Computed values

MgO₃Si [C2/m]; r²SCANh; calculated band-gap energy 6.4 eV; vs measured: MgO3Si (enstatite, Pbca): band gap = 8.8 eV (300 K, normal-incidence specular reflectance)
HgMg₂S₅Zn₂ [I4̄m2], at 1.5 GPa; r2SCAN meta-GGA; unit-cell parameter a 3.917 Å; c 28.06 Å; theoretical density 4.168 g cm⁻³; mean nearest-neighbour (NN) spacing 2.382 Å
Zn₃Zr [Pm3̄m]; rev-vdW-DF2 (remark: doubtful: it includes the strain energy of another functional's geometry); enthalpy of formation -0.3 eV atom⁻¹
3R graphite (C); rVV10; atomic volume 9 Å3/atom; vs measured: volume = 8.74 Å³/atom (diffraction)
ordered Ba₀.₅Ca₀.₅Te [R3m]; PBEsol+D3(BJ); atomic volume 34 Å3/atom
CuFe₂Pd₄Pt [Cmmm], at 16 GPa; DFT (PBEsol); lowest zone-centre optic mode frequency (negative when imaginary) 66.73 cm^-1
PbSe₂Sr₄Te₃ [Cm]; TASK (remark: doubtful); hole eff. mass (directional harmonic avg.) 0.309 mₑ
Cu₃S₂Te₂Ti [Cmm2]; DFT (PBEsol); bulk modulus K 36 GPa
F₆NiZr [Fm3̄m], +1.5% biaxial strain in the (001) plane; r2SCAN meta-GGA (remark: without LO-TO splitting); highest Γ-point phonon frequency 648 cm^-1
SiTi₆Zn [Pm3̄]; PET-OMAD-S (machine-learned potential); Voigt–Reuss–Hill shear modulus 60.32 GPa; VRH Young's modulus 154.9 GPa; elastic stiffness coefficient c11 213.3 GPa; elastic stiffness coefficient c12 72.37 GPa; elastic stiffness coefficient c44 54.37 GPa; ν (Hill average) 0.284
BaCaLi₂P₂ [P3̄m1]; HSE06 hybrid DFT; calculated Eg (direct) 1.738 eV
Al3PAs2 [P3m1], at 1.5 GPa; r2SCAN meta-GGA; calculated Eg (direct) 2.828 eV